First-principles data

We ran r2SCAN+rVV10 on K7Sc15S18 (P-3, trigonal) and found that its cell volume per atom is 24.8 Å³/atom.
When MgHfAs2 (P3m1) is calculated with r²SCAN, the cell volume per atom is 23.1 Å³/atom.
We ran LDA on Ni6GeP2 (P-62c, hexagonal) and found that its cell volume per atom is 10.8 Å³/atom.
In experiments on CoO2 (Cm), the volume is 10.12 Å³/atom (diffraction). We ran r2SCAN+U on CdI2-type CoO2 and found that its cell volume per atom is 10.5 Å³/atom.